1. Pt3PdSi4 (Pm): GGA-PBEsol volume per atom 15 Å³/atom
2. NiPtPd2Si4 (P-1, no. 2), 2:2 superlattice: GGA-PBEsol volume per atom 14 Å³/atom
3. Ba2NbTiO6 (P4/mmm, no. 123): SevenNet-0 (machine-learned potential) volume per atom 14 Å³/atom
4. TaWMo2P4 (Pmm2, no. 25): SevenNet-l3i5 (machine-learned potential) volume per atom 15 Å³/atom
5. SrSe2 (I4/mmm, no. 139): MACE-MPA-0 (machine-learned potential) volume per atom 32 Å³/atom
6. MgZnO2 (P-4m2), 2 + 2 superlattice: rigid-ion Morse (force field) volume per atom 12 Å³/atom
7. PbZrO3 (P4mm, no. 99): GGA-PBE volume per atom 15 Å³/atom; vs experimental value: PbZrO3 (Pbam): volume = 14.27 Å³/atom (100 K, diffraction)
8. AlGaAsP (Pmm2, no. 25), 4:4 superlattice: GGA-PBE volume per atom 22 Å³/atom
9. CoPtNi2Cu2 (P3m1), 1 + 1 superlattice: PET-OMat-S (machine-learned potential) volume per atom 12 Å³/atom
10. AuNiPdIn (P3m1): GGA-PBEsol volume per atom 16 Å³/atom
11. Ni2SeS (P-6m2, no. 187), 1:1 superlattice: PET-OMat-S (machine-learned potential) volume per atom 14 Å³/atom
12. 2H-WSSe (P63mc): PBE+D3(BJ) volume per atom 19 Å³/atom
13. LuSbPNF2 (Pmm2, no. 25), 1:1 superlattice: GGA-PBE volume per atom 17 Å³/atom
14. Cd3STeSe (Pmm2), 1 + 1 superlattice: PET-OMAD-S+D3(BJ) (machine-learned potential) volume per atom 28 Å³/atom
15. InGaP2 (P-4m2, no. 115): GGA-PBEsol volume per atom 23 Å³/atom
16. Ga4SbAs3 (P3m1, no. 156): GGA-PBEsol volume per atom 24 Å³/atom
17. PtAu (P-6m2, no. 187): r2SCAN meta-GGA volume per atom 17 Å³/atom
18. CoNiGeSi (Pm, no. 6), 1:1 superlattice: GGA-PBE volume per atom 13 Å³/atom
19. cubic perovskite CsCdBr3 (Pm-3m): PBEsol+D3 volume per atom 32 Å³/atom; vs experimental value: volume = 30.28 Å³/atom (diffraction)
20. diamond cubic Si: GFN1-xTB (tight binding) volume per atom 22 Å³/atom; vs experimental value: volume = 20.02 Å³/atom (diffraction)
21. CdZn3Se2Te2 (P3m1, no. 156): DFT-LDA volume per atom 26 Å³/atom
22. GaAlN2 (Pmc21, no. 26): MACE-MPA-0 (machine-learned potential) volume per atom 11 Å³/atom
23. BaSrHfSnO6 (R-3m, no. 166), 2:2 superlattice: GGA-PBE volume per atom 14 Å³/atom
24. RbKNb2O6 (Pma2, no. 28), 2:2 superlattice: MACE-MPA-0 (machine-learned potential) volume per atom 17 Å³/atom